DFT results

SrMn2As2 [P-3m1, #164] by LAK => a-axis lattice constant 4.366 angstrom, c-axis lattice parameter 7.374 angstrom [experiment: a = 4.306, c = 7.315 Å (X-ray diffraction)]
YSAG (yttrium scandium aluminum garnet) by DFT-PBE => computed band gap 4.36 eV [experiment: band gap = 6.0 eV (garnet, 298 K)]
La5Ge3 [P63/mcm, #193] by HSE06+D3 => formation energy -0.85 eV/atom
Tl2CdSnSe4 [I-42m, #121], lattice parameters and atomic positions from r2SCAN+rVV10 by an optimally tuned hybrid with spin-orbit coupling => computed smallest direct band-gap energy Eg,dir 1.06 eV [experiment: band gap = 1.32 eV (300 K, optical absorption)]
cubic magnesium germanide, using the r²SCAN-relaxed structure by DD-RSH-CAM with spin-orbit coupling => computed band gap 0.42 eV [experiment: band gap = 0.57 eV (optical indirect gap)]
corundum-type titanium(III) oxide [R-3c, #167] by AM05 => a-axis lattice constant 5.040 angstrom, c-axis lattice parameter 13.882 angstrom [experiment: a = 5.158, c = 13.611 Å (corundum, 296 K)]
rhombohedral Sb2Te3 [R-3m], on the r2SCAN+rVV10 structure by r2SCAN+rVV10 with independent particles and G0W0's gap, where absorption reaches 1 per μm => computed optical bandgap (Eg^opt) 0.60 eV [experiment: band gap = 0.3 eV (rhombohedral)]
chromium(III) sulfate (Cr2(SO4)3) [R-3, #148] by B3LYP => Cr spin magnetic moment ms 2.44 Bohr magnetons
B11 ZrAg [P4/nmm, #129] by optB86b-vdW => formation energy -0.15 eV/atom
rocksalt scandium nitride [Fm-3m, #225] by HSEsol => computed smallest direct band-gap energy Eg,dir 1.88 eV [experiment: smallest direct gap = 2.1 eV (rock-salt)]
wolframite InTaO4 [P2/c], on the r2SCAN structure by DD-r2SCANH with spin-orbit coupling => computed band gap 6.21 eV
fluorite thorium dioxide, using the r²SCAN-relaxed structure by AFQMC (remark: in a supercell of 6 atoms, carried to the infinite crystal by the RPA) => average volume per atom 14.7 Å³ per atom [experiment: volume = 14.63 Å³/atom (diffraction)]
Bi2Ge3O9 [P63/m, #176] by DFT (LDA) => average volume per atom 14.2 Å³ per atom [experiment: volume = 14.86 Å³/atom (diffraction)]
hcp Ho [P63/mmc] by BEEF-vdW => average volume per atom 31.2 Å³ per atom [experiment: volume = 31.12 Å³/atom (diffraction)]
cubic potassium zinc fluoride, using the r²SCAN-relaxed structure by r2SCAN with independent particles and G0W0's gap, at long wavelengths => real part of the refractive index 1.43, birefringence δ 0.000 [experiment: refractive index = 1.53 (at 589 nm)]
AlB2-type VB2 [P6/mmm] by vdW-DF2 => bulk elastic modulus 257 GPa [experiment: bulk modulus = 322 GPa]